formula; space group; system; functional; calculated band gap [eV]; lab value
Zr2TaNbGe2 (zirconium tantalum niobium germanide); Immm; -; mBEEF; 0.00; -
Cd4SSe2Te; Amm2; -; r2SCAN; 0.63; -
wurtzite ZnTe; P63mc; -; HSE06; 2.19; ZnTe (P63mc): band gap = 2.3 eV (nanostructure, micro-photoluminescence of single nanowires at room temperature)
Ni4SnSiO8; F-43m; pressure: 8 GPa; HSE06; 3.59; -
Nb-Pd-Sn compound NbPd6Sn; P4/mmm; -; HSE06; 0.00; -
Mg2Cd2ZnSe5 (magnesium cadmium zinc selenide); Imm2; -; HSE06; 2.37; -
In-Ag-Sn compound InAg4Sn; C2/m; at the lattice parameters of AuAg4Sn; PBEsol; 0.00; -
CsRbAl2S4 (cesium rubidium aluminum sulfide); C2; under uniaxial strain of -3% in the [010] direction; N12-SX; 4.61; -
Rh-Cu-Al compound RhCuAl2; P63mc; -; HSE12s; 0.00; -
TiGeO4; I-4m2; +1.2% biaxial strain in the (001) plane; HSEsol; 3.95; -
ZrSi2 (zirconium silicide); Cmcm; under uniaxial strain of +1.5% in the [100] direction; HSE06; 0.00; unstrained ZrSi2 (Cmcm): band gap = 0 eV (metallic, no gap)
CdSe (cadmium selenide); R3m; -; GW (G0W0 from r2SCAN); 1.41; CdSe (P63mc): band gap = 1.73 eV (bulk)